ordered SnS0.4Se0.2Te0.4 (space group R-3m, No. 166), +0.8% biaxial strain parallel to (0001) by DFT-r2SCAN => atomic volume 28.2 Å3/atom
A15 Nb3Ge, -1.5% biaxial strain parallel to (111) by SG4 (remark: doubtful: the cells may differ in a second way, such as a distortion that only some of them made, so their differences needn't come from the stated change) => density of states within about 0.2 eV of the Fermi energy 1.291 states/eV per atom
SnIrMn2Sc3Ge2 (space group Amm2, No. 38) by DFT-PBEsol => maximum distance from Ir to its first-shell neighbors 2.832 Å
Al10MgO16 (space group R3m, No. 160), [1-100] axis strained uniaxially by +1.6% by DFT-r2SCAN => atomic volume 9.3 Å3/atom
Zn3Hg2MgSe6 (space group Pmm2, No. 25) by DFT-HSE06 => energy at which optical absorption first reaches 10 per micrometre 2.840 eV, reflectance (589 nm) 22.22 %, index of refraction at 589 nm 2.760, extinction coefficient at 589 nm 0.239, index of refraction at 193 nm 2.613, extinction coefficient at 193 nm 1.699
L12 PdCu3 (space group Pm-3m), -3% uniaxial strain along [111], other dimensions held by LDA (VWN) => calculated band gap E_g 0.00 eV [measured: unstrained PdCu3 (Fm-3m): band gap = 0 eV (a metal, no gap)]
CoLaO3 (space group Imma, No. 74), at a pressure of 3 GPa by DFT-HSE06 => net magnetization 0.00 μB/atom [measured: CoLaO3 (perovskite, pseudocubic): saturation moment per atom = 0.7 μB (10 K, per Co, at 25 kOe in plane; epitaxial film, tensile-strained on SrTiO3/Si(100), SQUID magnetometry)]
C14 Laves phase Cr2Ti, -1.5% biaxial strain parallel to (10-10) by DFT-r2SCAN => atomic volume 13.0 Å3/atom [measured: unstrained Cr2Ti (P63/mmc): volume = 14.05 Å³/atom (diffraction)]
FeRhNi2 (space group P4/mmm) by DFT (LDA) => density of states within about 0.2 eV of the Fermi energy 0.933 states/eV per atom, avg. Fermi velocity v_F 2.934 10⁵ m/s, DOS spin polarization near E_F -11.79 %, largest on-site spin moment 2.777 μB
TiHf2Se3Te3 (space group P3m1, No. 156) by r2SCAN+D3(BJ) (remark: doubtful: the average over energy may be far from the value at the Fermi level itself, and can even change the other way) => density of states within about 0.2 eV of the Fermi energy 0.212 states/eV per atom
Fe5CoAl2 (space group Pbam) by DFT-r2SCAN => reflectance (589 nm) 58.22 %, index of refraction at 589 nm 2.726, extinction coefficient at 589 nm 3.495, index of refraction at 193 nm 1.636, extinction coefficient at 193 nm 1.876
Ni5Pd4PtFe2 (space group Pm, No. 6) by LDA (VWN) => density of states within about 0.4 eV of the Fermi energy 1.098 states/eV per atom, DOS spin polarization near E_F -43.72 %, largest on-site spin moment 2.972 μB
PbCsIBr2 (space group Cmc21, No. 36) by DFT-HSE06 => calculated minimum direct band gap 3.666 eV
Au4Cu5Hf (space group C2/m, No. 12) by SevenNet-0 (machine-learned potential) => atomic volume 15.4 Å3/atom
ReNi4Pd2Zn (space group P-4m2) by DFT-HSE06 (remark: doubtful: it includes the strain energy of another functional's geometry) => E_f 0.03 eV atom⁻¹
C6HCl2N3O6 (space group C2, No. 5), at a pressure of 1.5 GPa by DD-RSH-CAM => calculated minimum direct band gap 5.406 eV
SnGaIrCa (space group Cmc21, No. 36), at a pressure of 2 GPa by HISS => calculated band gap E_g 0.00 eV
MgNa4Si2Se6 (space group C2, No. 5), [100] axis strained uniaxially by -3% by LAK => electron band mass 0.82 m_e
C5H6N2O5 (space group P-1, No. 2) by MGGAC => calculated minimum direct band gap 3.174 eV
InMnAgTe3 (space group Cm, No. 8), spin spiral, turn angle 120° by DFT-r2SCAN => net magnetization 0.00 μB/atom
SbTeSe4 (space group C2/c, No. 15), -0.75% biaxial strain parallel to (001) by r2SCAN+D3(BJ) => atomic volume 26.6 Å3/atom
C6H14CuN4O12 (space group P-1, No. 2) by vdW-DF-C09 => net magnetization 0.03 μB/atom
MoW5Nb (space group Fmm2, No. 42) by DFT-HSE06 => density of states within about 0.2 eV of the Fermi energy 0.322 states/eV per atom
GaCuSi2O6 (space group R3, No. 146), +1% biaxial strain parallel to (0001) by DFT (LDA) => atomic volume 8.8 Å3/atom
Nb3SnPb2O9 (space group Cmmm, No. 65), +2.25% [100]/[001] shear strain by r2SCAN-L => density of states within about 0.4 eV of the Fermi energy 0.377 states/eV per atom
Pd4SrO8 (space group R-3m, No. 166), +1.5% biaxial strain parallel to (0001) by DFT-PBEsol => energy relative to the unstrained structure 4.256 meV per atom, mean in-plane normal stress in the tension-positive convention 3.002 GPa
Fe4Mn3 (space group I4/mmm, No. 139) by DFT-PBEsol => atomic volume 10.7 Å3/atom
SnGe12C3 (space group Pm, No. 6) by DFT-PBEsol => density of states within about 0.4 eV of the Fermi energy 0.167 states/eV per atom
CAl4Cl6O (space group R3m, No. 160) by HSE06+D3 => calculated density 1.762 g/cc, mean NN distance 1.945 Å, cell parameter a 12.61 Å, c-axis lattice parameter 7.158 Å, mean first-shell distance at the Al site 2.240 Å
MnCu2I4 (space group Fmm2, No. 42) by DFT-r2SCAN => atomic volume 32.2 Å3/atom
NbBaSb2 (space group R-3m, No. 166) by DFT-PBEsol => density of states within about 0.2 eV of the Fermi energy 0.743 states/eV per atom, avg. Fermi velocity v_F 2.983 10⁵ m/s, arithmetic mean of the Voigt and Reuss shear moduli 28.98 GPa, E_Hill 75.16 GPa, elastic modulus C11 93.82 GPa, elastic modulus C12 29.73 GPa
MnNaPO5 (space group P-1, No. 2) by DFT-HSE06 => calculated minimum direct band gap 2.455 eV, largest on-site spin moment 2.746 μB